Simulation summary

tetragonal Sr3GeO5 (space group P4/ncc) by r²SCAN (remark: without LO-TO splitting) → top zone-centre optical mode 803 cm^-1
Ba3CaNb2O9 (space group P-3m1) by r²SCAN (remark: without LO-TO splitting) → top zone-centre optical mode 818 cm^-1; vs lab value: highest zone-centre phonon = 820.5 cm⁻¹ (powder, 295 K, Raman)
cubic Cs2MgFe(CN)6 (space group Fm-3m) by r²SCAN (remark: without LO-TO splitting) → top zone-centre optical mode 2199 cm^-1
rhombohedral NaVSe2 (space group R-3m) by r²SCAN+U (remark: without LO-TO splitting) → top zone-centre optical mode 285 cm^-1